At the r²SCAN level, NiAs-type platinum monobismuthide shows a computed band-gap energy of 0.00 eV. In experiments on it, the band gap is 0 eV (B8_1, a metal, no gap).
At the HSE06+D3 level, Bi2Sn2S5 (P-3m1) shows a computed band-gap energy of 0.60 eV.
At the HSE level, InTi8Sn7F48 (No. 123) shows a computed band-gap energy of 2.20 eV.
According to r²SCAN, Mo2Al3Si (No. 5) has a computed band-gap energy of 0.00 eV.
According to DD-r2SCANH with spin-orbit coupling, Na3LuY2(P2S6)3 (No. 1) has a computed band-gap energy of 4.27 eV.
At the GGA-PBEsol level, NaZr3Nb6N6S6 (P-31m) shows a computed band-gap energy of 0.00 eV.
At the an optimally tuned hybrid with spin-orbit coupling level, germanium diselenide (GeSe2) (No. 137) shows a computed band-gap energy of 1.38 eV. As measured, GeSe2 (amorphous) has an optical gap of 2.2 eV (optical absorption).
At the r2SCANh level, KZn15S15Cl (No. 6) shows a computed band-gap energy of 3.20 eV.
According to HSE, scandium carbodiimide (Sc2(CN2)3) (No. 6) has a computed band-gap energy of 2.01 eV.
At the r2SCANh level, Ca23PtSb8(BO3)8 (No. 187) shows a computed band-gap energy of 0.75 eV.
At the r2SCAN+rVV10 level, LiBaMgGaSiN4 (No. 88) shows a computed band-gap energy of 2.74 eV.
At the HSE level, Lu2MgHfTe6 (P-31m) shows a computed band-gap energy of 1.15 eV.
According to HSE, MgZnSnIrSbO8 (No. 4) has a computed band-gap energy of 1.80 eV.
According to DD-RSH-CAM with spin-orbit coupling, MgZnO2 (Pmmn) has a computed band-gap energy of 5.82 eV. Measurements on MgZnO2 (alloy, P63mc) find a band gap of 4.5 eV (film).
At the G0W0 with spin-orbit coupling level, ordered Mg0.25Zn0.75Te (No. 215) shows a computed band-gap energy of 2.43 eV. In experiments on Mg0.25Zn0.75Te (alloy, F-43m), the band gap is 2.4 eV (UV-vis-NIR transmittance).
At the HSE level, VBO4 (I-4) shows a computed band-gap energy of 4.59 eV.